Computed values

Q: What does HSEsol give for Sn2ZrTiO6 [P4/mmm]?
A: The calculated minimum vertical band gap is 2.148 eV.

Task: estimate the DFT-PBEsol result for BaSrTi2O6 (BST 50/50) [P4mm] ((001) in-plane biaxial strain of +3%, no out-of-plane cell relaxation) (remark: without LO-TO splitting).
Answer: maximum zone-center phonon frequency (no LO-TO splitting) 750 cm^-1

Q: What does DFT-PBEsol give for ZrAl3-type Pd3Tl ((110) in-plane biaxial strain of +1.5%, no out-of-plane cell relaxation)?
A: The mean nearest-neighbour distance is 2.833 angstrom, the minimum first-shell distance around Pd is 2.828 angstrom and the d_max from Pd to its first coordination shell is 2.944 angstrom.

Q: What does DFT (r2SCAN) give for rutile-type ZrO2 [P42/mnm]?
A: The calculated minimum vertical band gap is 4.128 eV.
Experimentally, ZrO2 (monoclinic, P21/c) has a smallest direct gap of 5.3 eV (electron energy loss spectroscopy).

Task: estimate the DFT-PBEsol result for spinel nickel orthogermanate (+1.6% (001) biaxial strain).
Answer: volume per atom 10.0 A^3/atom

Q: What does DFT-PBE give for Hf3TiO8 [P-4m2]?
A: The lattice parameter a is 3.558 angstrom, the c lattice constant is 10.48 angstrom, the ρ is 8.908 g cm⁻³, the mean nearest-neighbour distance is 2.031 angstrom, the minimum first-shell distance around Hf is 2.038 angstrom and the d_max from Hf to its first coordination shell is 2.049 angstrom.

Q: What does hybrid DFT (HSE06) give for Pb2HfTiO6 [Fm-3m]?
A: The calculated minimum vertical band gap is 3.965 eV.

Task: estimate the DFT (r2SCAN) result for Rb3NbO8 [I-42m] (on the lattice of K3NbO8) (remark: doubtful).
Answer: harmonic average of the effective mass of holes over crystal directions 3.522 m₀

Task: estimate the DFT-PBEsol result for NaLiS2 [P63/mmc].
Answer: lattice parameter a 4.288 angstrom, c lattice constant 9.410 angstrom, ρ 2.085 g cm⁻³ and mean nearest-neighbour distance 2.463 angstrom

Q: What does DFT (LDA) give for 2H-copper(I) gallium oxide (+1.6% (0001) biaxial strain)?
A: The wavenumber of the lowest-lying optical phonon at the Brillouin zone centre (negative if imaginary) is 50.48 cm^-1.

Task: estimate the CHGNet 0.3.0 (machine-learned potential) result for Sn5S2Se3 [R-3m] ([100] axis strained uniaxially by -2%).
Answer: strain energy Es 0.151 meV per atom and uniaxial stress σ (positive in tension) -0.082 GPa

Task: estimate the r2SCAN+D3(BJ) result for antifluorite dipotassium telluride (sheared by +4.5% between the [001] and [110] axes) (remark: doubtful).
Answer: harmonic average of the effective mass of holes over crystal directions 2.421 m₀

Task: estimate the hybrid DFT (HSE06) result for Co3Ni3Cd2N2 [P4mm].
Answer: calculated band gap Eg 0.00 eV

Task: estimate the EAM (force field) result for WTaFe2 [Fm-3m].
Answer: longitudinal wave velocity of the polycrystalline aggregate 4.807 km s⁻¹, polycrystalline shear wave velocity 2.370 km s⁻¹ and θD^el 331.2 K

Q: What does DFT-PBE give for TiSn3S8 [R-3m] (remark: doubtful: it includes the strain energy of another functional's geometry)?
A: The heat of formation is -0.56 eV per atom.

Task: estimate the DFT-PBEsol result for a nanosheet of NbReS4 (+2.4% in-plane biaxial strain).
Answer: ionization energy 5.65 eV

Q: What does PET-OMAD-S (machine-learned potential) give for Sc4AlN5 [R-3m]?
A: The Hill shear modulus is 154.3 GPa, the Hill-averaged Young's modulus is 371.2 GPa, the second-order elastic constant C11 is 426.8 GPa, the second-order elastic constant C12 is 104.5 GPa, the second-order elastic constant C13 is 93.51 GPa and the second-order elastic constant C33 is 437.2 GPa.

Task: estimate the revTPSS result for a nanosheet of WMoO6 (remark: doubtful).
Answer: ionization energy 8.14 eV

Q: What does DFT (LDA) give for InGaN2 [P3m1]?
A: The volume per atom is 13.2 A^3/atom.

Task: estimate the LAK result for SbFeO3 [R3c] (spins ferromagnetic).
Answer: largest single-site spin moment (m_max) 4.198 Bohr magnetons

Q: What does DFT (r2SCAN) give for CrReO6 [P4/mbm] (constrained to the CrMoO6 lattice)?
A: The mean nearest-neighbour distance is 1.834 angstrom and the Re-site bond length averaged over the 6 nearest neighbours is 1.861 angstrom.

Task: estimate the rev-vdW-DF2 result for WMoS4 [P-6m2].
Answer: volume per atom 17.9 A^3/atom

Q: What does DFT-PBE give for hexagonal tungstic oxide [P6/mmm]?
A: The volume per atom is 15.3 A^3/atom.
Experimentally, WO3 (P6/mmm) has a volume of 14.99 Å³/atom (diffraction).

Q: What does PBE+D3 give for GeO2 (germanium oxide) [Fddd]?
A: The electron effective mass is 0.40 m₀.